DFT results

Task: estimate the r²SCAN0 result for 2H-SiC in P63mc (+1.6% biaxial strain in the (11-20) plane).
Answer: calculated bandgap energy 4.01 eV
Measurements on unstrained SiC (2H, P63mc) find a band gap of 3.3 eV (indirect).

Q: What does DD-r²SCANH give for B₄P₂AsSb in Pmm2?
A: The calculated bandgap energy is 1.33 eV.

Task: estimate the optB88-vdW result for ZrPt₂S₂Te₄ in P3m1.
Answer: calculated bandgap energy 0.00 eV

Task: estimate the GW (G0W0 from HSE06) result for InB₃N₃P in R3m.
Answer: calculated bandgap energy 1.42 eV

Task: estimate the HSE06+D3 result for ZnAt₂ in C2/c.
Answer: calculated bandgap energy 3.19 eV

Task: estimate the LDA result for LaIn₂NC₂ in P-3m1.
Answer: calculated bandgap energy 0.00 eV

Q: What does HSE06 give for LuO₂ in C2/m?
A: The calculated bandgap energy is 5.93 eV.

Task: estimate the HSE06 result for NiWO4 in P2/c (+1.5% biaxial strain in the (100) plane) (remark: not the ground state).
Answer: calculated bandgap energy 3.63 eV
Experiment gives unstrained NiWO4 (wolframite, P2/c) a band gap of 2.97 eV.

Task: estimate the HSE06 result for Mg3Zn5S7Se in P3m1.
Answer: calculated bandgap energy 2.88 eV

Task: estimate the HSE06 result for AgCuZnSiSe₄ in I-4.
Answer: calculated bandgap energy 1.89 eV

Q: What does LDA give for MnGa₄ in Im-3m (+2% equibiaxial strain in (001))?
A: The calculated bandgap energy is 0.00 eV.
As measured, unstrained MnGa4 (Im-3m) has a band gap of 0 eV (a metal, no gap).

Task: estimate the HSE06+D3(BJ) result for Ga3Al3TeSe2S3 in P31m (+1% biaxial strain in the (0001) plane).
Answer: calculated bandgap energy 1.78 eV

Task: estimate the HSE06 result for B20 nickel monosilicide (+2.4% [001] uniaxial strain).
Answer: calculated bandgap energy 0.00 eV
In the lab, unstrained NiSi (Pnma) shows a band gap of 0 eV (metallic, no gap).

Q: What does HSE06 give for TiSnO₄ in I-4m2 (+1.5% equibiaxial strain in (001))?
A: The calculated bandgap energy is 3.83 eV.

Q: What does HSE06 give for MgGe₂O₅ in Cmcm?
A: The calculated bandgap energy is 4.37 eV.

Q: What does HISS+SOC give for Hf₄AuZnN₂ in P-6m2?
A: The calculated bandgap energy is 0.00 eV.

Q: What does PBEsol give for lithium scandate in I4₁/amd (lattice fixed to that of LiAlO₂)?
A: The calculated bandgap energy is 3.41 eV.

Task: estimate the LAK result for ScTiPtGa in P4mm.
Answer: calculated bandgap energy 0.00 eV

Task: estimate the HSE06 result for HfNbO4 in I-4m2 (at 8 GPa).
Answer: calculated bandgap energy 0.00 eV

Q: What does evGW@r²SCAN give for Cs3Li3P2 in R-3m (on the lattice of Cs3Li3As2)?
A: The calculated bandgap energy is 2.47 eV.

Task: estimate the HSE06 result for BaHBrCl in Pm (+0.5% equibiaxial strain in (001)).
Answer: calculated bandgap energy 6.29 eV

Q: What does PBEsol give for Mg₃AsCl₃ in Pm-3m?
A: The calculated bandgap energy is 2.15 eV.

Q: What does HSE06 give for TaMoAs2 in Imm2 (+2% biaxial strain in the (100) plane, other dimensions held)?
A: The calculated bandgap energy is 0.00 eV.

Q: What does HSE06 give for LuFeNO in P4/mmm (remark: doubtful)?
A: The calculated bandgap energy is 1.04 eV.